First-principles data

At the HSE06 level, CsMgAgS$_{2}$ [Cmme, #67] (under biaxial strain of +3% in the (010) plane) shows a theoretical direct band gap of 3.386 eV, an elastic strain energy of 6.897 meV per atom and an average of the two in-plane principal stresses (tension taken as positive) of 1.239 GPa.
According to MS0, ZnIn2SnN4 [I-4] has an average volume per atom of 14.7 A^3/atom.
At the r2SCAN level, TaVGa [Imma, #74] (under biaxial strain of +1% in the (100) plane) shows a minimum optical phonon frequency ω$_{min}$ at the Γ point (imaginary modes negative) of 105.7 cm-1.
At the PBEsol level, CoPdCu$_{2}$N [P4/mmm, #123] (under biaxial strain of -4.5% in the (001) plane) shows a minimum optical phonon frequency ω$_{min}$ at the Γ point (imaginary modes negative) of 136.0 cm-1.
According to PET-OMat-S+D3(BJ) (machine-learned potential), HfZr2S4Se2 [P-3m1] has a compression modulus of 41 GPa.
At the PBEsol level, InAl$_{3}$N$_{2}$P$_{2}$ [P3m1, #156] (remark: without LO-TO splitting) shows an ω$_{max}$(Γ) of 682 cm-1.
According to optB86b-vdW, γ-KNO$_{3}$ (remark: doubtful: it relaxed to a cell whose proportions differ from the given one's by over 8%) has an E$_{form}$ of -1.16 eV/atom. As measured, KNO3 (Pnma) has a formation enthalpy of -494.5 kJ/mol, or -1.025 eV/atom (298.15 K, National Bureau of Standards evaluation of thermochemical measurements).
According to PBEsol, KAu$_{2}$PSe$_{4}$ [I222, #23] (at 1.5 gigapascals) (remark: without LO-TO splitting) has an ω$_{max}$(Γ) of 411 cm-1.
According to HSE06, MgPt$_{2}$Al [P4/mmm, #123] has a minimum optical phonon frequency ω$_{min}$ at the Γ point (imaginary modes negative) of 75.54 cm-1.
According to PBEsol, ordered LaSe$_{1.5}$S$_{0.5}$ [Imm2, #44] (remark: doubtful) has an average high-frequency dielectric constant of 7.449 and a long-wavelength index of refraction (isotropic average) of 2.729.
At the PBEsol level, Al$_{3}$GaS$_{4}$Se$_{2}$ [Cm, #8] (using the Al$_{3}$InS$_{4}$Se$_{2}$ cell parameters) shows a minimum optical phonon frequency ω$_{min}$ at the Γ point (imaginary modes negative) of 50.95 cm-1.
According to PBEsol+SOC, FePt$_{2}$Ni [C2/m, #12] has a theoretical band gap E$_{g}$ of 0.00 eV.
According to HSE12s, TiAs [P-6m2, #187] has an average volume per atom of 17.2 A^3/atom.
According to PET-MAD-S 1.6 (machine-learned potential), CaV2O6 [C2/m] has an average volume per atom of 14.5 A^3/atom.
At the HSE06 level, Nb3VAu4 [I4/mmm] shows a theoretical band gap E$_{g}$ of 0.00 eV.
According to PBEsol, HfHgCu4 [F-43m] has a polycrystalline shear modulus in the Voigt-Reuss-Hill approximation of 76.91 GPa, a modulus of elasticity (Hill average) of 198.8 GPa, an elastic tensor component C$_{11}$ of 245.6 GPa, an elastic tensor component C$_{12}$ of 116.5 GPa, an elastic tensor component C$_{44}$ of 86.46 GPa and a ν$_{H}$ of 0.292.
According to BLYP, Rh$_{5}$Sn [Cmmm, #65] has an average volume per atom of 16.0 A^3/atom.
According to HSE06, high-pressure clinoenstatite (MgSiO$_{3}$) [C2/c, #15] has a distance from magnesium to the closest atom in its first coordination shell of 1.992 Å and a longest Mg–neighbour distance in the first coordination sphere of 2.391 Å.
At the PBEsol level, Ti$_{3}$Pt$_{4}$ [I4/mmm, #139] (-1.6% [100] uniaxial strain) (remark: without LO-TO splitting) shows an ω$_{max}$(Γ) of 268 cm-1.
According to r2SCAN, Sc$_{2}$Ru$_{2}$Al [Immm, #71] (under biaxial strain of +0.8% in the (001) plane) has a longest Al–neighbour distance in the first coordination sphere of 2.561 Å and a lattice strain perpendicular to the (001) planes of -0.753 %.
According to SCAN+rVV10, TiTaZn2 [P4/mmm] (remark: doubtful: it includes the strain energy of another functional's geometry) has an E$_{form}$ of -0.19 eV/atom.
According to PET-MAD-S 1.6 (machine-learned potential), delafossite PdCoO2 [R-3m] (+3.6% shear strain between [11-20] and [1-100]) has an elastic strain energy of 4.361 meV per atom and a stress in shear of 3.773 GPa.
At the vdW-DF-cx level, AlB2-type ZrB$_{2}$ (under biaxial strain of +1% in the (10-10) plane) (remark: without LO-TO splitting) shows an ω$_{max}$(Γ) of 782 cm-1.
At the r2SCAN level, SrVO$_{2}$ [R-3m, #166] (remark: not the ground state) shows a mass per unit volume of 5.460 g/cm^3, an average distance from each atom to its closest neighbor of 2.291 Å, a unit-cell parameter a of 3.372 Å, a c-axis length of 15.80 Å and a mean distance between the strontium site and the 6 closest atoms of 2.496 Å.
According to rVV10, Ge$_{3}$BiGaTe$_{6}$ [R3m, #160] has a DOS within ~0.4 eV of E$_{F}$ of 0.359 states/eV per atom.
At the MACE-MPA-0 (machine-learned potential) level, Sn$_{3}$Ge$_{8}$Pb [P3m1, #156] (under biaxial strain of -0.75% in the (11-20) plane) (remark: without LO-TO splitting) shows an ω$_{max}$(Γ) of 233 cm-1.
At the r²SCAN-L level, Ba3Ca3SeS5 [Cm] shows an average volume per atom of 28.0 A^3/atom.
According to SCAN, LiZn2GaSe4 [I-42m] has a theoretical direct band gap of 2.143 eV.
According to PBEsol+D3, GaB2N2P [I-4m2] (+1.2% biaxial strain in the (001) plane) has an average volume per atom of 9.7 A^3/atom.
According to PBEsol, AuAgIn$_{4}$ [P4/mmm, #123] has a minimum optical phonon frequency ω$_{min}$ at the Γ point (imaginary modes negative) of 53.95 cm-1.
At the r2SCAN level, PbZnSeTe [P3m1, #156] shows a mass per unit volume of 6.057 g/cm^3, an average distance from each atom to its closest neighbor of 2.703 Å, a unit-cell parameter a of 4.216 Å, a c-axis length of 25.60 Å and a mean distance between the lead site and the 4 closest atoms of 3.097 Å.
At the LDA level, NbS [P-6m2, #187] shows a DOS within ~0.2 eV of E$_{F}$ of 0.588 states/eV per atom and a Fermi velocity averaged over the Fermi surface of 5.868 10⁵ m/s.